Calculated properties

Compound; Symmetry; Case; Method; Remark; Result; measured
CdPb4S2Se3; R3m, No. 160; pressurized to 4 GPa; GW (G₀W₀@r²SCAN); -; theoretical smallest direct gap 0.689 eV; -
CaSrSCl2; P2/m, No. 10; -; TASK; -; theoretical smallest direct gap 5.289 eV; -
Lu2Ba2O5; P4/mmm, No. 123; pressurized to 20 GPa; DD-r²SCANH; -; theoretical smallest direct gap 4.396 eV; -
TaTiAlO6; P42nm, No. 102; -; BLYP; -; theoretical smallest direct gap 1.986 eV; -
Ga4BaO7; Pmn21, No. 31; -; r²SCAN-L; -; theoretical smallest direct gap 3.134 eV; -
TiPb2O3F2; P4/nmm, No. 129; -; HSE06; -; theoretical smallest direct gap 4.580 eV; -
Y4Cu4Se3STe4; Pm; -; rVV10; -; theoretical smallest direct gap 1.134 eV; -
BaCdAsF; P4/nmm; on the lattice of BaCdSbF; PBEsol; -; theoretical smallest direct gap 0.725 eV; -
UBa2Na2O2S4; P-1, No. 2; -; EV93; -; theoretical smallest direct gap 1.396 eV; -
Te2Se; P63mc, No. 186; +3% uniaxial deformation along [0001], cell otherwise fixed; HSE06+D3; -; "theoretical smallest direct gap 0.999 eV; energy relative to the unstrained cell 1.423 meV/atom; uniaxial stress, positive in tension 0.526 GPa"; -
SnPb3SeTe2S; Pmm2, No. 25; (001) in-plane biaxial strain of +1.6%, no out-of-plane cell relaxation; HSE06; -; "theoretical smallest direct gap 0.570 eV; energy relative to the unstrained cell 4.876 meV/atom; mean in-plane stress, positive in tension 1.553 GPa"; -
TaNbI6Br2; C2; +0.75% uniaxial strain along [010]; GLLB-SC; -; theoretical smallest direct gap 0.805 eV; -
Pb2Zn2SeTe3; P-4m2; at 3 GPa; r²SCANh; doubtful: the step to a band edge, which was taken from another method's bands, may not hold here; theoretical smallest direct gap 1.400 eV; -
HfGeSi2O8; Pm, No. 6; -; LAK; -; theoretical smallest direct gap 2.845 eV; -
Ca3GeO5; P-43m, No. 215; cell parameters taken from Sr3GeO5; HSE06; -; theoretical smallest direct gap 3.684 eV; -
SnZnRb2Te4; I-42m, No. 121; uniaxial [001] strain of -1.5%; sX-LDA; -; "theoretical smallest direct gap 1.539 eV; hole mass (harmonic mean over directions) 0.686 m_e"; -
CTe2; Pa-3, No. 205; -; HISS; -; "theoretical smallest direct gap 1.988 eV; hole mass (harmonic mean over directions) 0.610 m_e"; -
Ti2BiNaO6; C2/c, No. 15; -; HISS; -; "theoretical smallest direct gap 5.348 eV; shear modulus (Hill average) 21.59 GPa; Young's modulus (Hill average) 55.45 GPa; Poisson's ratio (Hill average) 0.284; longitudinal speed of sound in a polycrystal 3.998 km/s; transverse speed of sound in a polycrystal 2.195 km/s"; Ti2BiNaO6 (alloy, R3c): band gap = 3.26 eV (diffuse reflectance)
Mg3ZnPb2S4Se2; P1; -1.5% biaxial strain in the (001) plane; TPSSh; -; theoretical smallest direct gap 2.604 eV; -
C6Cl6; P21/c; -; HSE06+D3; -; theoretical smallest direct gap 4.731 eV; -
Cd3Mg2S3Se2; Imm2, No. 44; -; PBEsol+D3(BJ); -; theoretical smallest direct gap 1.405 eV; -
GeFBr; C2/m, No. 12; -; HSE06; -; theoretical smallest direct gap 3.745 eV; -
CaO; P63/mmc, No. 194; -; r²SCAN; -; theoretical smallest direct gap 3.967 eV; CaO (phase not stated): smallest direct gap = 6.93 eV (85 K, from exciton states)
palmierite-type Nb2Ba3O8; R-3m, No. 166; -; HSE06; -; theoretical smallest direct gap 6.242 eV; -